DFT results

tetragonal AlPt₂YP (P4/nmm) by SevenNet-0 (machine-learned potential) → wavenumber of the lowest-lying optical phonon at the Brillouin zone centre (negative if imaginary) -30.23 cm-1
hexagonal Mo₂W₅N₇ (P6̄m2), [0001]–[112̄0] shear strain: +1.5% by SevenNet-0 (machine-learned potential) → total energy per atom referenced to zero strain 0.173 meV/atom, shearing stress (τ) 0.425 GPa
Nb2Se5 (I4/mmm) by r2SCAN → average volume per atom 39.7 Å³ per atom
Zn8S5Se3 (P3m1) by HSE06@PBE → calculated band gap 2.54 eV
trigonal WTaVC₃ (P3m1) by PBE (remark: doubtful: it includes the strain energy of another functional's geometry) → ΔHf -0.31 eV per atom
CuGe2Zn3O6 (P4mm), on the lattice of CuGe2Sn3O6 by PBE (remark: doubtful) → electronic density of states near the Fermi level (within about 0.4 eV) 0.147 states/eV per atom, electron spin polarization in an energy window around EF -2.57 %
Zr2TiPtSi4 (Pm), -1% biaxial strain in the (001) plane by r2SCAN (remark: doubtful: the average over energy may be far from the value at the Fermi level itself, and can even change the other way) → electronic density of states near the Fermi level (within about 0.2 eV) 0.417 states/eV per atom
monoclinic SnSi₂O₆ (C2), under 6 GPa by PBE0 → calculated smallest direct gap 6.128 eV
germanium monosulfide, free-standing 2D crystal by HSE06@PBE → EA 3.10 eV
monoclinic Mo₂WTa₂ (C2/m), +1.5% biaxial strain in (001), no Poisson relaxation by PBEsol → calculated band gap 0.00 eV
monoclinic VLiNaO₂ (Cm) by PBE → ΔHf -1.71 eV per atom
MnVBi2Br2 (Pm) by PBEsol (remark: not the ground state) → magnetic moment per atom 1.06 Bohr magnetons per atom
rhombohedral ordered AlP₀.₅As₀.₅ (R3m), ε_biax = +1.5% in the (0001) plane by PBEsol → lattice parameter a 4.001 angstrom, lattice constant c 19.16 angstrom, mass density 2.999 g/cm^3, mean NN distance 2.405 angstrom, shortest Al nearest-neighbour distance 2.373 angstrom, maximum first-shell Al–neighbour separation r_max 2.459 angstrom
orthorhombic In₄B₄As₃Sb₅ (Pmm2), ε_[100] = +1.5%, uniaxial by PBEsol → average volume per atom 23.5 Å³ per atom
trigonal ordered Ga₀.₅Al₀.₅As₀.₅Sb₀.₅ (P3m1), under 1.5 GPa by rSCAN → average volume per atom 25.3 Å³ per atom
WReO6, sheet, +4.8% biaxial strain in its plane by PBE (remark: doubtful) → electronic density of states near the Fermi level (within about 0.2 eV) 0.267 states/eV per atom
eta-Hf3N2 (R-3m), +2% biaxial strain in the (0001) plane by SevenNet-l3i5 (machine-learned potential) → average volume per atom 14.3 Å³ per atom
trigonal Zn₃SSeTe (P3m1) by PBE → mass density 4.946 g/cm^3, mean NN distance 2.456 angstrom, lattice parameter a 4.099 angstrom, lattice constant c 10.03 angstrom, mean Zn-site bond distance (CN = 4) 2.513 angstrom
hexagonal NiLu₂Si₃ (P6̄m2) by PBEsol → average volume per atom 17.0 Å³ per atom
rock-salt SrTe (Fm-3m) by PBEsol → εs 11.5
cubic BiCsO₃ (Pm3̄m) by LDA → average volume per atom 16.3 Å³ per atom
tetragonal germanium disulfide (P4₂/nmc) by PBE+D3(BJ) → mass density 3.464 g/cm^3, mean NN distance 2.248 angstrom, lattice parameter a 3.483 angstrom, lattice constant c 10.81 angstrom, shortest Ge–X distance (X any atom) 2.248 angstrom; vs measured: a = 3.469, c = 10.975 Å (powder, Rietveld refinement); GeS2 (phase not stated): density = 3.01 g/cm³
CsCl-type MnNi by WC → magnetic moment per atom 2.17 Bohr magnetons per atom
rhombohedral Hf₅CN₄ (R3̄m) by SevenNet-l3i5 (machine-learned potential) → ΔHf -1.67 eV per atom